Simulation summary

We ran r²SCAN on As1 Cs1 Si1 Te1 in #2 and found that its density is 4.04 g/cm³, its energy above competing phases is 103 meV/atom and its cohesive energy is 3.17 eV/atom.

We ran the study of doping limits (r2SCAN, against HSE06's band edges) on Ca3Cu4MgN4 in P-4m2 and found that its p-type doping limit above the valence-band top is 0.21 eV and its n-type doping limit below the conduction-band bottom is -0.75 eV.

We ran r²SCAN on Cu4 Ra1 Se3 in #63 and found that its volume is 21 Å³/atom.

We ran r2SCAN+rVV10 on chromium tantalate in #109 and found that its net magnetic moment is 0.0 μB/atom.

When Pd1 Pt2 Y1(101) surface in #123 is calculated with LDA, the work function is 4.5 eV.

We ran r²SCAN on In2 Pt3 in #62 and found that its density is 14.69 g/cm³, its energy above competing phases is 31 meV/atom, its cohesive energy is 4.92 eV/atom and its states at Fermi level is 0.29 per eV per atom.

When Li2 O2 Sr1(01-11) surface in #164 is calculated with band alignment in G0W0 (on r2SCAN's bands), the ionisation energy by G0W0 at the most stable face is 5.55 eV and the electron affinity by G0W0 is -1.38 eV.

We ran r²SCAN on Ni3CuH in Pm-3m and found that its density is 8.91 g/cm³, its energy above competing phases is 42 meV/atom, its cohesive energy is 3.99 eV/atom and its states at Fermi level is 0.72 per eV per atom.

When Ba1 S4 W1 in #142 is calculated with r2SCAN+rVV10, the net magnetic moment is 0.0 μB/atom.

We ran HSE06 on strontium manganite in #20 and found that its calculated band gap is 3.6 eV. In experiments on SrMnO3 (4H hexagonal perovskite, P63/mmc), the band gap is 2.5 eV (film, UV-Vis transmission).

When wittichenite (BiCu₃S₃) is calculated with r²SCAN, the volume is 19 Å³/atom. Measurements on BiCu3S3 (P212121) find a volume of 19.26 Å³/atom (diffraction).

When zinc(II) oxide(150) surface in #63 is calculated with r²SCAN, the surface energy is 0.9 J/m2.